Simulation summary

r2SCAN+rVV10 run on Bi2SSeTe (R3m) finished: theoretical smallest direct gap = 0.339 eV
rSCAN run on NbAs2(100) slab (C2/m), 8.2 Å film finished: work function = 4.76 eV
PBE run on hcp Cd (P63/mmc), Ag substituting for Cd, under +2% of biaxial strain in the (0001) plane, 4.17% Ag finished: density of states within about 0.4 eV of the Fermi level = 0.334 states/eV per atom
PBE run on wolframite-type ScTaO4 (P2/c) finished: theoretical band gap = 4.14 eV
PBEsol run on H-phase Ti2AlC, neutral point defect Va_{Ti}, 32-atom cell finished: mean outward shift of the defect site's first shell of neighbours = 0.073 Å, largest shift of a host atom = 0.073 Å
LDA run on LiY3S3Se2 (P-62m) finished: formation energy = -1.50 eV per atom
r²SCAN run on Ni3S2 (R32) finished: density of states within about 0.2 eV of the Fermi level = 0.421 states/eV per atom
PBEsol run on NiAg3 (Pm-3m), (111) surface, 4.5 Å film (remark: doubtful) finished: density of states within about 0.2 eV of the Fermi level = 0.672 states/eV per atom
r²SCAN run on SiO2 (Pna21), neutral point defect Li_{i}, 24-atom cell, Si-rich (remark: doubtful: it includes the strain energy of another functional's geometry) finished: formation energy = 1.68 eV
r²SCAN run on PtAsCu6 (Fm-3m), point defect Pd_{Pt}, 1 in 4 finished: density of states within about 0.4 eV of the Fermi level = 0.318 states/eV per atom
PW91 run on Mo3Sn(0001) slab (P63/mmc), 9.3 Å film finished: density of states within about 0.2 eV of the Fermi level = 0.467 states/eV per atom
RPBE run on Al2AsSb (P-4m2), neutral point defect Al_{As}, 32-atom cell, from the pure elements (remark: doubtful: it includes the strain energy of another functional's geometry) finished: formation energy = 2.99 eV
r²SCAN run on Sc2In2AlN5 (C2/m) finished: lattice constant a = 10.59 Å, lattice constant b = 3.184 Å, lattice constant c = 7.773 Å
BLYP run on MgCdZnO3 (Cm) (remark: doubtful: it includes the strain energy of another functional's geometry) finished: formation energy = -1.96 eV per atom
PBEsol run on CaSeO4 (I41/a), (001) surface, 5.8 Å film finished: surface energy = 0.41 J/m²
r²SCAN run on InGaMgO4(11-20) slab (R3m), 8.4 Å film finished: ionization energy = 6.24 eV
MACE-MPA-0 (machine-learned potential) run on TiTaSi2 (Immm), Sb substituting for Si, under +1% of biaxial strain in the (010) plane (on the ordered crystal's own axes), 1 in 16 finished: substitution energy = 0.92 eV
PBEsol run on CdMgSTe (P3m1) finished: volume = 28.5 Å³ per atom
PBE run on AlAs (I-4m2), neutral point defect Va_{As}, under +1.5% of biaxial strain in the (001) plane, 32-atom cell finished: net spin moment of the cell = 0.981 μB, largest spin moment on one atom = 0.038 μB
PBEsol run on RuNiAl2(110) slab (P4/mmm), 8.4 Å film finished: work function = 4.87 eV
EAM (force field) run on L10 AuCu (P4/mmm) (remark: doubtful: it relaxed to a cell whose proportions differ from the given one's by over 8%) finished: volume = 14.1 Å³ per atom; vs expt.: volume = 14.39 Å³/atom (diffraction)
BLYP run on ReSTe (F-43m), (001) surface, 15.3 Å film finished: work function = 4.42 eV
LDA run on HfZrC2(11-20) slab (R-3m), 5.0 Å film (remark: doubtful: it includes the strain energy of another functional's geometry) finished: surface energy = 4.02 J/m²
PBE run on MoGe(10-10) slab (P6/mmm), 15.6 Å film finished: surface energy = 1.71 J/m²
rev-vdW-DF2 run on PbBrI (R3m), free-standing 2D crystal, 3 layers finished: cleavage energy = 0.19 J/m²
PBE run on Al4Zr3C6 (R-3m), point defect P_{C} (next to 6 Zr), 16.7% P finished: density of states within about 0.4 eV of the Fermi level = 0.213 states/eV per atom
PBEsol run on Ge3Si3N8 (P-6), neutral Si vacancy, 28-atom cell (remark: doubtful: the moment doesn't fit the electron count, so bands are partly filled on this k-mesh) finished: net spin moment of the cell = 3.428 μB, largest spin moment on one atom = 0.631 μB
LDA run on YAlO3 (R32), neutral O vacancy (next to 2 Al and 2 Y), 40-atom cell, from the pure elements (remark: doubtful: it includes the strain energy of another functional's geometry) finished: formation energy = 7.21 eV
LDA run on Mg2Cd3O5 (C2/m), neutral point defect Va_{Mg}, 30-atom cell, from the pure elements (remark: doubtful: it includes the strain energy of another functional's geometry) finished: formation energy = 7.31 eV
optB88-vdW run on W4GeSi7 (Amm2) finished: density of states within about 0.4 eV of the Fermi level = 0.149 states/eV per atom
AM05 run on K5Cl3Br2(11-20) slab (R-3m), 6.8 Å film finished: ionization energy = 5.16 eV
MACE-MPA-0 (machine-learned potential) run on Fe2Ni4LiZnAl4 (Pm) finished: formation energy = -0.37 eV per atom